Rh₂O₃ (R3̄c, rhombohedral) was studied in DFT (r2SCAN) (remark: without LO-TO splitting), where its highest-frequency Γ mode without LO–TO splitting equals 627 cm-1.
Within PBEsol+U, CaCu2O3 (Pmmn) (remark: without LO-TO splitting) is found to have a highest-frequency Γ mode without LO–TO splitting of 620 cm-1.
Within r2SCAN+rVV10, ordered In₀.₇₅Al₀.₂₅As (P4̄3m, cubic) (remark: without LO-TO splitting) is found to have a highest-frequency Γ mode without LO–TO splitting of 334 cm-1.
Nb₂Li₈O₉ (P1̄, triclinic) was studied in DFT (r2SCAN) (remark: without LO-TO splitting), where its highest-frequency Γ mode without LO–TO splitting equals 827 cm-1.
GaCs₂Sb₂ (Pnma, orthorhombic) was studied in r2SCAN+rVV10 (remark: without LO-TO splitting), where its highest-frequency Γ mode without LO–TO splitting equals 250 cm-1.
UNd₃O₆Cl₃ (P6₃/m, hexagonal) was studied in DFT (r2SCAN) (remark: without LO-TO splitting), where its highest-frequency Γ mode without LO–TO splitting equals 713 cm-1.
Within DFT (r2SCAN), YB4 (P4/mbm) (remark: without LO-TO splitting) is found to have a highest-frequency Γ mode without LO–TO splitting of 1235 cm-1.
Within r2SCAN+rVV10, Ba₄As₂Se (Fd3̄m, cubic) (remark: without LO-TO splitting) is found to have a highest-frequency Γ mode without LO–TO splitting of 158 cm-1.
Within DFT (r2SCAN), Cs2PtC2 (P-3m1) (remark: without LO-TO splitting) is found to have a highest-frequency Γ mode without LO–TO splitting of 1841 cm-1. As measured, it has a highest zone-centre phonon of 1835 cm⁻¹ (powder, Raman).
RbAuCl4 (C2/c) was studied in r2SCAN+rVV10 (remark: without LO-TO splitting), where its highest-frequency Γ mode without LO–TO splitting equals 354 cm-1.
Within r2SCAN+rVV10, CaRbBr₃ (Pnma, orthorhombic) (remark: without LO-TO splitting) is found to have a highest-frequency Γ mode without LO–TO splitting of 221 cm-1.
Within DFT (r2SCAN), YCuSnS3 (P21/m) (remark: without LO-TO splitting) is found to have a highest-frequency Γ mode without LO–TO splitting of 303 cm-1.
Rb2PtF6 (P-3m1) was studied in DFT (r2SCAN) (remark: without LO-TO splitting), where its highest-frequency Γ mode without LO–TO splitting equals 586 cm-1.
Within DFT (r2SCAN), Nb₄Sr₅O₁₅ (P3̄c1, trigonal) (remark: without LO-TO splitting) is found to have a highest-frequency Γ mode without LO–TO splitting of 850 cm-1.
Np(IO3)4 (P42/n) was studied in r2SCAN+rVV10 (remark: without LO-TO splitting), where its highest-frequency Γ mode without LO–TO splitting equals 829 cm-1.
Within DFT (r2SCAN), Li2SrSnS4 (I-42m) (remark: without LO-TO splitting) is found to have a highest-frequency Γ mode without LO–TO splitting of 365 cm-1.
WNiCaSrO₆ (Pc, monoclinic) was studied in r2SCAN+U (remark: without LO-TO splitting), where its highest-frequency Γ mode without LO–TO splitting equals 836 cm-1.
Within DFT (r2SCAN), β-SrCN₂ (remark: without LO-TO splitting) is found to have a highest-frequency Γ mode without LO–TO splitting of 2041 cm-1.
Within r2SCAN+U, brownmillerite Fe₂Sr₂O₅ (Ima2, orthorhombic) (remark: without LO-TO splitting) is found to have a highest-frequency Γ mode without LO–TO splitting of 695 cm-1. Experiment gives it a highest zone-centre phonon of 660 cm⁻¹ (Raman).
monoclinic AgO was studied in DFT (r2SCAN) (remark: without LO-TO splitting), where its highest-frequency Γ mode without LO–TO splitting equals 543 cm-1.
Within DFT (r2SCAN), Li₅NCl₂ (R3̄m, rhombohedral) (remark: without LO-TO splitting) is found to have a highest-frequency Γ mode without LO–TO splitting of 666 cm-1.
Within DFT (r2SCAN), V₂CuO₆ (P1̄, triclinic) (remark: without LO-TO splitting) is found to have a highest-frequency Γ mode without LO–TO splitting of 959 cm-1.
BiSiSe₃ (R3̄, rhombohedral) was studied in r2SCAN+rVV10 (remark: without LO-TO splitting), where its highest-frequency Γ mode without LO–TO splitting equals 539 cm-1.
Fe3(O2)4(PO4)2 (C2/m) was studied in r2SCAN+U (remark: without LO-TO splitting), where its highest-frequency Γ mode without LO–TO splitting equals 1361 cm-1.